Computed values

HSE06 run on orthorhombic ZnSnN2 [Pna21, #33] finished: theoretical E_g (direct) = 1.34 eV
HSEsol run on zinc-blende AlAs [F-43m] finished: theoretical E_g (direct) = 2.90 eV, theoretical band gap with SOC = 1.89 eV, mass per unit volume = 3.75 g/cm^3; vs lab value: smallest direct gap 3.03 eV (zinc blende, 300 K), band gap 2.13 eV (zincblende, 300 K, indirect), density 3.76 g/cm³ (zincblende, calculated from lattice parameter)
r²SCAN+U run on NaAlCr4O8(110) surface [F-43m, #216] finished: E_surf = 1.49 J/m²
r²SCAN run on Lu9Fe5C9 [P21/m, #11] finished: bulk modulus K = 123 GPa
r²SCAN run on Bi2Ti2O7 [Fd-3m], (110) surface (remark: perhaps lowered by a distortion) finished: E_surf = 0.76 J/m²
r²SCAN run on SrRh2Al4Si2 [P4/mmm, #123] finished: magnetic moment = 0.00 μB per atom
r²SCAN+rVV10 run on LuHf7NiRh4Ir3Bi8 [R3m, #160] finished: magnetic moment = 0.00 μB per atom
r²SCAN run on 3C-SiC, gap: HSE06, wavelength: 589, thickness: 500 finished: theoretical Kane energy E_P of the lowest direct interband transition = 12.43 eV
r²SCAN run on CaWO4 [P2/c, #13] finished: volume = 12.7 A^3/atom; vs lab value: CaWO4 (I41/a): volume 13.02 Å³/atom (298 K, diffraction)
r²SCAN run on CaC2-type CeC2 finished: magnetic moment = 0.00 μB per atom
PBEsol run on Zr6Pt2Pb [I4/mcm, #140] finished: magnetic moment = 0.00 μB per atom
r²SCAN run on LiO2 [R-3m, #166] (remark: the magnetic order is undecided) finished: magnetic moment = 0.00 μB per atom
linear response in r²SCAN run on TiNb4O5 [P4/mmm, #123], spin-orbit: if heavy finished: electron-phonon mass enhancement parameter λ at the r2SCAN level, after any spin-orbit coupling correction = 0.42
r²SCAN run on Sc5Zr4TiCo5Ni5As10 [R3m, #160] finished: theoretical band gap = 0.10 eV
r²SCAN's bands fitted to HSE06's (with spin-orbit coupling) run on TlAlO3 [Pnma, #62], temperature: 300, bands: hse06, carriers: electrons, doping: 19 finished: energy gap E_g of the band structure used, at the HSE06+SOC level = 2.06 eV
r²SCAN+U with independent particles and r²SCAN+U's gap run on CaCuO2 [Cmmm, #65] finished: polarization-dependent absorption edge shift = 1.23 eV, high-frequency dielectric constant ε_∞ in the independent-particle approximation = 5.81, α at λ = 589 nm = 15.70 per μm, theoretical maximum solar cell efficiency for a film 50 nm thick = 13.3 %
r²SCAN run on Ag2BeSiS4 [I-4, #82] finished: bulk modulus K = 74 GPa
r²SCAN+rVV10 run on AuAt [F-43m, #216] finished: magnetic moment = 0.00 μB per atom
r²SCAN+rVV10 run on AgTaTe2 [P63mc, #186] finished: magnetic moment = 0.00 μB per atom
HSE06 run on CuZn2Au3Si2Te8 [P2] finished: volume = 39.6 A^3/atom
r²SCAN+rVV10 run on Al3AsSe2S [Cm, #8] finished: volume = 23.6 A^3/atom
HSE06 run on LiAlGe2Si5As2 [C2/m, #12] finished: theoretical E_g (direct) = 0.96 eV
r²SCAN+rVV10 run on Sm2Hg2W3O12(SO4) [P1, #1] finished: mass per unit volume = 7.05 g/cm^3, energy above the convex hull of competing phases = 48 meV per atom
r²SCAN, harmonic run on NiZn2 [Cmcm, #63] finished: r2SCAN frequency of the lowest optical mode at Γ (negative values denote imaginary frequencies) = 98 cm⁻¹, r2SCAN wavenumber of the highest optical mode at Γ excluding the non-analytical term = 243 cm⁻¹, r2SCAN frequency of the softest cell-doubling mode (imaginary shown as negative) = 63 cm⁻¹, max. imag. phonon freq. (r2SCAN, listed as negative, 0 if none) = 0 cm⁻¹, max. phonon freq. (r2SCAN) = 255 cm⁻¹, phonon DOS centroid (r2SCAN) = 162 cm⁻¹